{"formula": "InGa2As3", "sg": "Cmc21", "xc": "revM06", "theoretical smallest direct gap [eV]": 2.218}
{"formula": "Sr3Ga3Ge2SbO14", "sg": "P321", "case": "+3% biaxial strain in the (0001) plane", "xc": "DFT (r2SCAN)", "strain normal to the (0001) plane [%]": -2.309}
{"formula": "Zn4HgSTe4", "sg": "R3m", "xc": "MS0", "volume [Å³/atom]": 27.6}
{"formula": "Pd3PtPb4", "sg": "Pm", "xc": "DFT (PBEsol)", "theoretical band gap [eV]": 0.00}
{"formula": "InGa3N4", "sg": "P-4m2", "case": "+2.25% [100] uniaxial strain", "xc": "hybrid DFT (HSE06)", "theoretical band gap [eV]": 1.95, "expt.": "InGa3N4 (alloy, P63mc): band gap = 2.55 eV (film, 105 nm, 295 K, optical transmission)"}
{"formula": "Be4SeO3", "sg": "P-43m", "xc": "DFT (PBEsol)", "birefringence (extraordinary less ordinary index)": 0.000}
{"formula": "BaPdHgGa", "sg": "R3m", "xc": "hybrid DFT (HSE06)", "elastic Debye temperature [K]": 159.5}
{"formula": "Ti4TaCo3", "sg": "P4/mmm", "case": "+0.8% [110] uniaxial strain", "xc": "DFT (PBEsol)", "remark": "without LO-TO splitting", "top optical phonon [cm-1]": 324}
{"formula": "Pt2AgGa", "sg": "P4/mmm", "xc": "r²SCAN+SOC", "density of states within about 0.4 eV of the Fermi level [states/eV per atom]": 0.246}
{"formula": "In2PbI6", "sg": "R3", "xc": "DFT (r2SCAN)", "volume [Å³/atom]": 43.0}
{"formula": "Ir2CoCuAl4", "sg": "C222", "xc": "hybrid DFT (HSE06)", "volume [Å³/atom]": 13.4}
{"formula": "Cs5AuBr4", "sg": "I4/mmm", "xc": "DFT (PBEsol)", "elastic constant C13 [GPa]": 3.52, "elastic constant C33 [GPa]": 28.82, "elastic constant C44 [GPa]": 2.88, "Poisson's ratio (Hill average)": 0.303, "longitudinal speed of sound in a polycrystal [km/s]": 2.132, "transverse speed of sound in a polycrystal [km/s]": 1.133}